First-principles data

Task: estimate the PBEsol result for PbSe₂ in No. 140 (under 0.5 GPa).
Answer: cell volume per atom 25.9 Å³/atom

Q: What does LAK give for Cs2SrPbBi2 in P-4m2?
A: The cell volume per atom is 50.3 Å³/atom.

Q: What does MS1 give for Be₂Mg₂SeTe₃ in No. 160?
A: The cell volume per atom is 26.3 Å³/atom.

Task: estimate the r2SCAN+D3(BJ) result for SSe in No. 1 ((010)-plane biaxial strain: +1.5%) (remark: doubtful: it relaxed to a cell whose proportions differ from the given one's by over 8%).
Answer: cell volume per atom 26.1 Å³/atom

Task: estimate the HSE06 result for Co₂FeNNi in No. 123.
Answer: cell volume per atom 10.7 Å³/atom

Q: What does r2SCAN+SOC give for ordered TaGe₀.₅Si₁.₅ in No. 99?
A: The cell volume per atom is 14.9 Å³/atom.

Task: estimate the r2SCAN result for ordered Cs₀.₅Li₂.₅Bi in No. 156.
Answer: cell volume per atom 28.9 Å³/atom

Task: estimate the HSE06 result for HfPt2Zn in P4/mmm.
Answer: cell volume per atom 16.2 Å³/atom

Q: What does PBEsol give for Ge₃Pt₂Zr in No. 6?
A: The cell volume per atom is 18.8 Å³/atom.

Task: estimate the LDA result for Cu₄NiRu in No. 123.
Answer: cell volume per atom 11.2 Å³/atom

Task: estimate the EAM (force field) result for Ag₃Au₄ in No. 139.
Answer: cell volume per atom 16.9 Å³/atom

Q: What does HSE06 give for BiMnRu₂ in No. 71?
A: The cell volume per atom is 15.8 Å³/atom.

Task: estimate the r2SCAN result for PbRh₂Sn₃ in No. 42 (under 3 GPa).
Answer: cell volume per atom 19.8 Å³/atom

Task: estimate the r2SCANh+SOC result for NaBaSrO6I in F-43m.
Answer: cell volume per atom 13.8 Å³/atom

Q: What does HISS give for AlCo₃Mn₂ in No. 65 (remark: doubtful: the cell isn't fully relaxed)?
A: The cell volume per atom is 14.4 Å³/atom.

Task: estimate the Stillinger-Weber (force field) result for Cd₂Hg₂SSe₂Te in No. 38.
Answer: cell volume per atom 28.5 Å³/atom

Q: What does BEEF-vdW give for PbCdSn2Te4 in P2/m (-1.6% uniaxial strain along [001])?
A: The cell volume per atom is 33.4 Å³/atom.

Q: What does MS2 give for ScCu4Cd in F-43m?
A: The cell volume per atom is 14.0 Å³/atom.

Measurements on Mg2Ni (P6222) find a volume of 17.17 Å³/atom (diffraction).
Task: estimate the HSE06 result for Mg₂Ni in No. 12.
Answer: cell volume per atom 16.6 Å³/atom

Task: estimate the PBEsol result for AsFrNa₂S₄ in No. 121 ((100)-plane biaxial strain: +2.25%).
Answer: cell volume per atom 29.2 Å³/atom

Q: What does PET-OMat-S+D3(BJ) (machine-learned potential) give for Zn2SnGeN4 in I-4 (-0.5% uniaxial strain along [001])?
A: The cell volume per atom is 12.5 Å³/atom.

Experiment gives SeZn (F-43m) at ambient pressure a volume of 22.76 Å³/atom (diffraction).
Q: What does HSE06 give for SeZn (under 1 GPa)?
A: The cell volume per atom is 22.8 Å³/atom.

Task: estimate the TM result for Sc2IrPd in Cmmm.
Answer: cell volume per atom 17.1 Å³/atom

Q: What does r2SCAN give for CsAuZnTe2 in Cmme?
A: The cell volume per atom is 35.1 Å³/atom.